First-principles data

1. monoclinic ZrW2S5Se [Cm, No. 8], under an applied pressure of 1.5 GPa: r2SCAN+rVV10 volume 19.5 Å³ per atom
2. Ca2MgSe3 [P-3m1]: r²SCAN volume 24.2 Å³ per atom
3. Rh2ZnSi [P4/mmm]: HSE06 volume 13.0 Å³ per atom
4. orthorhombic Au2AgCu [Cmmm, No. 65]: HSE03+SOC volume 16.2 Å³ per atom
5. orthorhombic LaAgInGa2 [Imm2, No. 44]: r2SCAN+SOC volume 22.2 Å³ per atom
6. trigonal In4GaAlN6 [P3m1, No. 156]: PET-OMAD-S+D3(BJ) (machine-learned potential) volume 13.7 Å³ per atom
7. monoclinic Ni2AgAu [P2/m, No. 10]: HSE06 (remark: doubtful: the cell isn't fully relaxed) volume 14.9 Å³ per atom
8. tetragonal Hf2TiAg [P4/mmm, No. 123]: r2SCAN+rVV10 volume 19.3 Å³ per atom
9. tetragonal Hg3SeTe2 [I-4m2, No. 119], uniaxial [100] strain of -0.75%: PBEsol volume 32.5 Å³ per atom
10. CdI2 [R-3m]: r2SCAN+rVV10 volume 36.0 Å³ per atom [experimental value: CdI2 (P3m1): volume 35.45 Å³/atom (diffraction)]
11. Eu6STe5 [C2/m]: PBEsol volume 30.9 Å³ per atom
12. RbBrF6 [R-3m], +1.5% biaxial strain in the (10-10) plane: TM volume 16.0 Å³ per atom